Calculated properties

PBE+D3(BJ) predicts that beta-indium monoselenide has a volume of 29.5 Å³ per atom.
PBEsol gives orthorhombic TaRuO₄ (space group Cmmm, #65) a volume of 11.1 Å³ per atom.
Experiment gives Ta (P-421m) a volume of 18.34 Å³/atom (diffraction). PBE predicts that face-centered cubic tantalum has a volume of 18.8 Å³ per atom.
PBEsol gives orthorhombic HfNbTi₂O₈ (space group Pmmm, #47) (pressurized to 16 GPa) a volume of 10.6 Å³ per atom.